Simulation summary

PBE0@PBE run on B3SbAs2 in Imm2 finished: calculated lowest direct band-gap energy E_dir = 2.696 eV
HSE run on GeHf3O8 in C2 finished: calculated lowest direct band-gap energy E_dir = 6.033 eV
GW (G0W0 from PBE) run on cubic perovskite potassium metatantalate, -3% biaxial strain in the (001) plane finished: calculated lowest direct band-gap energy E_dir = 4.195 eV [measured: unstrained KTaO3 (Pm-3m): smallest direct gap 4.15 eV (295 K, spectroscopic ellipsometry)]
GGA-PBE run on SnGeSi2O8 in C2 finished: calculated lowest direct band-gap energy E_dir = 3.321 eV